First-principles data

PbCl2 (lead(II) chloride) (P2_1/m, No. 11), +1.5% equibiaxial strain in (100) by DSH → computed band-gap energy 5.36 eV; vs measured: PbCl2 (Pnma): band gap = 4.86 eV (probably a direct gap, at an unstated temperature, from optical spectra, on microcrystals embedded in NaCl)
SrYAu2Cu2 (P-3m1) by rSCAN (remark: doubtful: it includes the strain energy of another functional's geometry) → E_f -0.54 eV per atom